DFT results

formula	space group	case	experiment	functional	remark	result
Cd₃BeMg₂Te₆	P3m1, no. 156	-	-	mBJ	-	electron band mass 0.20 m₀
PbGe₃Te₄	R3m, no. 160	at 2 GPa	-	DFT-HSE06	-	volume strain εV -5.882 %
VMo3S7Se	Cm	-2% uniaxial strain along [001]	-	rVV10	-	calculated bandgap energy 0.00 eV
BiScH₂ClI₃	P3m1, no. 156	-	-	MACE-MPA-0+D3(BJ) (machine-learned potential)	without LO-TO splitting	maximum zone-center phonon frequency (no LO-TO splitting) 901 1/cm
ZnCuLaGe₂	I-4m2, no. 119	constrained to the SrCuZnGe₂ lattice	-	HSE12	-	calculated bandgap energy 0.00 eV
Al₄Ni₂AgIr	I4mm, no. 107	-	-	DFT (LDA)	-	DOS near EF (about ±0.2 eV) 0.412 states/eV per atom
AgCs₅As₂	R-3m, no. 166	-	-	DFT-HSE06	-	calculated direct gap Eg,dir 1.808 eV; hole eff. mass (directional harmonic avg.) 0.854 m₀
CdRb₂GeTe₄	I-42m, no. 121	-	-	WC	doubtful: it includes the strain energy of another functional's geometry	formation energy from the elements -0.55 eV atom⁻¹
TiS₂ (titanium disulphide)	R-3m, no. 166	-	-	DFT (LDA)	-	DOS near EF (about ±0.2 eV) 0.165 states/eV per atom; Fermi velocity averaged over the Fermi surface 2.910 10⁵ m/s
NiSr₂O₄	I4/mmm, no. 139	↑↓↑↓ spin stacking of (001) planes	-	DFT-r2SCAN	-	DOS near EF (about ±0.4 eV) 0.846 states/eV per atom; maximum local spin moment 0.427 μ_B
ScMgAg2Au3	C2	-	-	MACE-MPA-0 (machine-learned potential)	without LO-TO splitting	maximum zone-center phonon frequency (no LO-TO splitting) 281 1/cm
CrZn3Se4	P-43m	spins alternating (110) planes	-	DFT-PBEsol	-	D_calc 5.238 g/cc; average nearest-neighbor distance ⟨dNN⟩ 2.477 angstrom
ordered Hg₀.₂₅Mg₀.₅Zn₀.₂₅Te	Pmm2, no. 25	-	-	DFT-PBEsol	-	Voigt–Reuss–Hill shear modulus 14.24 GPa; Young's modulus (Voigt–Reuss–Hill average) 38.26 GPa; ν (Hill average) 0.343; aggregate compressional wave velocity VP 3.347 km/s; polycrystalline transverse sound velocity 1.635 km/s
RhSrO₆Br	P312, no. 149	-	-	DFT-r2SCAN	doubtful: two programs disagree under PBEsol	formation energy from the elements -0.96 eV atom⁻¹
RhScBaO₆	P-31c, no. 163	-3% (0001) biaxial strain	-	DFT-HSE06	-	maximum local spin moment 1.179 μ_B
SnInO₃	P-31m, no. 162	-	-	HSE12	-	calculated direct gap Eg,dir 2.837 eV; median photon energy of the optical transitions 8.282 eV
cinnabar (mercury(II) sulfide)	-	-	HgS (zinc blende, F-43m): electron mass 0.05 m_e	DFT (LDA)	doubtful	electron band mass 0.61 m₀
Ni₆PdFe₅	Immm, no. 71	-	-	TM	-	DOS near EF (about ±0.4 eV) 0.697 states/eV per atom; spin polarization near EF -48.42 %; maximum local spin moment 2.825 μ_B
ordered Hf₀.₅Zr₀.₅CoB₃	C2/m, no. 12	-	-	OFR2	-	DOS near EF (about ±0.4 eV) 0.244 states/eV per atom
CoRh3Bi4P4	P1	-	-	DFT-PBEsol	-	V/N 18.9 Å³/atom
LuGa2Al4P7	Imm2	-	-	DFT-r2SCAN	-	D_calc 3.520 g/cc; average nearest-neighbor distance ⟨dNN⟩ 2.393 angstrom; cell length a 3.912 angstrom; lattice parameter b 3.913 angstrom; c-axis lattice parameter 39.39 angstrom; mean bond length between the Lu site and its 4 nearest neighbours 2.622 angstrom
AlMn₃Ta₂	P4/mmm, no. 123	-	-	DFT-PBEsol	-	DOS near EF (about ±0.2 eV) 0.923 states/eV per atom; spin polarization near EF -76.68 %; maximum local spin moment 0.859 μ_B
LuYC₃N₆	R3, no. 146	-	-	DD-RSH-CAM	-	absorption edge at α = 10 μm⁻¹ 6.215 eV; optical reflectivity at a wavelength of 589 nm 8.788 %; refractive index at a wavelength of 589 nm 1.843; Im(ñ) at 589 nm 0.000; refractive index at a wavelength of 193 nm 2.744; Im(ñ) at 193 nm 0.497
ThLi₂As₂	P-3m1, no. 164	-	-	DFT-HSE06	-	calculated direct gap Eg,dir 1.812 eV; Voigt–Reuss–Hill shear modulus 38.80 GPa; Young's modulus (Voigt–Reuss–Hill average) 94.70 GPa; elastic constant C11 120.3 GPa; elastic constant C12 26.77 GPa; elastic constant C13 30.43 GPa
GaRh	P2₁3, no. 198	-1% (001) biaxial strain	unstrained GaRh (Pm-3m): volume 13.55 Å³/atom (diffraction)	optPBE-vdW	-	V/N 14.4 Å³/atom
WMo2Pt2	I4mm	-	-	PET-OMat-S (machine-learned potential)	without LO-TO splitting	maximum zone-center phonon frequency (no LO-TO splitting) 235 1/cm
BiAu₂AgBa₄	R3m, no. 160	50% unlike-species pairs, R3m ordering	-	PET-OMat-S (machine-learned potential)	-	E − E(R-3m ordering) -1.932 meV atom⁻¹
Pt₄Co	I4/mmm, no. 139	+1.6% (001) biaxial strain	-	r²SCAN-L	-	DOS near EF (about ±0.2 eV) 1.386 states/eV per atom; spin polarization near EF -21.68 %; maximum local spin moment 2.066 μ_B; average in-plane stress (tensile positive) 4.252 GPa
Cu₈Fe	I4/mmm, no. 139	-	-	DFT-PBEsol	-	formation energy from the elements 0.09 eV atom⁻¹
NiPd4In	Cmmm	at 3 GPa	-	CHGNet 0.3.0 (machine-learned potential)	-	V/N 15.3 Å³/atom
Au₂U	Cmmm, no. 65	+2% (001) biaxial strain	-	r²SCAN-L	-	magnetization M 0.00 μB/atom
NiPtFeMn	Pmmm, no. 47	-	-	PET-OMat-S (machine-learned potential)	-	softest optical mode frequency at q = 0 (negative if unstable) 130.0 1/cm